How well do first-principles methods describe TbB6 (Pm-3m)?

### C12
| source | value | notes |
|---|---|---|
| expt. | 55 GPa | single crystal, 200 K, ultrasonic |
| r2SCAN | 29.6 GPa | calculated |

### Lattice constant a
| source | value | notes |
|---|---|---|
| expt. | 4.103 Å | 300 K, X-ray diffraction |
| expt. | 4.1 Å | CaB6 type |
| expt. | 4.102 Å | cubic, CsCl type |
| PBEsol | 4.086 Å | calculated |

### C11
| source | value | notes |
|---|---|---|
| expt. | 506 GPa | single crystal, 200 K, ultrasonic |
| r2SCAN | 487 GPa | calculated |

### Debye temperature
| source | value | notes |
|---|---|---|
| expt. | 690 K | - |
| r2SCAN | 639 K | calculated |

### Bulk modulus
| source | value | notes |
|---|---|---|
| expt. | 205 GPa | 200 K, from elastic constants |
| r2SCAN | 182 GPa | calculated |

### C44
| source | value | notes |
|---|---|---|
| expt. | 39 GPa | single crystal, 200 K, ultrasonic |
| r2SCAN | 44.5 GPa | calculated |

### Density
| source | value | notes |
|---|---|---|
| expt. | 5.386 g/cm³ | X-ray density, nominal MB6, X-ray lattice constants |
| expt. | 5.39 g/cm³ | - |
| PBEsol | 5.445 g/cm³ | calculated |
| r2SCAN | 5.44 g/cm³ | calculated |